Simulation summary

Q: What does r2SCAN+D3(BJ) give for a free-standing 2D crystal of S4 Se2 Sn3 in C2/m (1-layer slab)?
A: The electron affinity (EA) is 5.15 eV.

Q: What does r²SCAN give for a (110) slab of Gd2 Ge2 O7 in C2/m (5.5 Å thin film)?
A: The electron affinity (EA) is 2.82 eV.

Task: estimate the HISS result for a (010) slab of barytocalcite BaCaC2O6 (5.2 Å thin film).
Answer: electron affinity (EA) 1.63 eV

Q: What does GGA-PBEsol give for a free-standing 2D crystal of Hf3 Se10 Zr2?
A: The electron affinity (EA) is 5.13 eV.

Q: What does LDA give for a free-standing 2D crystal of As1 Cl1 Se1 in C2/m (thickness of 2 layers)?
A: The electron affinity (EA) is 5.06 eV.

Task: estimate the HSE06 result for a (100) slab of Ca1 Mg1 Sb2 in Pmmn (8.7 Å thin film).
Answer: electron affinity (EA) 3.56 eV

Q: What does r2SCAN+D3(BJ) give for a free-standing 2D crystal of Hf3 S10 Ti2 in C2/m (1-layer slab)?
A: The electron affinity (EA) is 5.67 eV.

Q: What does HSE06 give for a (100) slab of Ca1 Pb4 S5 in Immm (8.3 Å thin film)?
A: The electron affinity (EA) is 2.59 eV.

Task: estimate the r²SCAN result for a (010) slab of As1 Cd1 P1 Si1 in Cc (8.1 Å thin film).
Answer: electron affinity (EA) 4.34 eV

Task: estimate the HISS result for the (100) surface of LaSeCl in Pnma (15.0 Å film).
Answer: electron affinity (EA) 4.32 eV

Task: estimate the MS2 result for a sheet of alpha-SnSe in Pnma (2 layers).
Answer: electron affinity (EA) 3.57 eV
Measurements on SnSe (orthorhombic (GeS-type, Pnma)) find an electron affinity of 4.03 eV ((100) face, photoemission plus optical absorption).

Q: What does r2SCAN+D3(BJ) give for a free-standing 2D crystal of Bi1 F1 S1 in P3m1 (thickness of 3 layers) (remark: doubtful)?
A: The electron affinity (EA) is 6.92 eV.